Q: What does hybrid DFT (HSE06) give for Na4MgIn2TiSe2S6 (space group C2/m, #12)?
A: The computed least direct gap is 1.84 eV, the density is 3.71 g/cm³ and the energy above competing phases is 40 meV/atom.

Q: What does r²SCAN+rVV10 give for SiO2 (space group P3121, #152)?
A: The computed least direct gap is 6.86 eV.
Measurements on SiO2 (P42/mnm) find an optical gap of 8.75 eV (single crystal, 290 K, optical absorption threshold).

Task: estimate the HSEsol result for YbHgO2 (space group P2/c, #13).
Answer: computed least direct gap 0.82 eV, density 10.15 g/cm³ and energy above competing phases 201 meV/atom

Task: estimate the r²SCAN+rVV10 result for Ag2ZnSnS3 (space group P21, #4).
Answer: computed least direct gap 1.71 eV

Task: estimate the hybrid DFT (HSE06) result for Li2B2Se5 (space group C2/c).
Answer: computed least direct gap 2.71 eV and computed band gap with spin-orbit coupling 2.48 eV

Q: What does r²SCAN+U give for AlV2O4 (space group P4122)?
A: The computed least direct gap is 1.06 eV.

Q: What does r²SCAN+rVV10 give for LaGeP2 (space group P1, #1)?
A: The computed least direct gap is 0.62 eV.

Task: estimate the hybrid DFT (HSE06) result for Cu5FeO4 (space group P-1).
Answer: computed least direct gap 2.02 eV, density 5.18 g/cm³ and energy above competing phases 41 meV/atom

Task: estimate the hybrid DFT (HSE06) result for NbVO5 (space group Pnma, #62).
Answer: computed least direct gap 3.31 eV

Task: estimate the hybrid DFT (HSE06) result for CaIrO4 (space group C2/c).
Answer: computed least direct gap 1.38 eV

Task: estimate the hybrid DFT (HSE06) result for rutile PdF2 (space group P42/mnm).
Answer: computed least direct gap 3.20 eV, density 5.63 g/cm³ and energy above competing phases -168 meV/atom
Measurements on PdF2 (P42/mnm) find a density of 5.85 g/cm³ (rutile).

Q: What does r²SCAN+rVV10 give for Sc(C2N3)(CN2) (space group Pmma)?
A: The computed least direct gap is 2.99 eV.

Q: What does DFT (r2SCAN) give for Sc2HfO5 (space group P-1, #2) (nonmagnetic calculation)?
A: The computed least direct gap is 3.73 eV.

Q: What does hybrid DFT (HSE06) give for ordered Ga0.8Al0.2As (space group I-4m2, #119)?
A: The computed least direct gap is 1.60 eV.
Measurements on Ga0.8Al0.2As (alloy, F-43m) find a band gap of 1.76 eV (film, low temperature, -400 mV bias, photocurrent onset).

Task: estimate the hybrid DFT (HSE06) result for Cs2LiYF6 (space group Fm-3m, #225).
Answer: computed least direct gap 9.65 eV

Q: What does r²SCANh give for BaIr2O5 (space group P-1, #2)?
A: The computed least direct gap is 1.17 eV and the density is 8.24 g/cm³.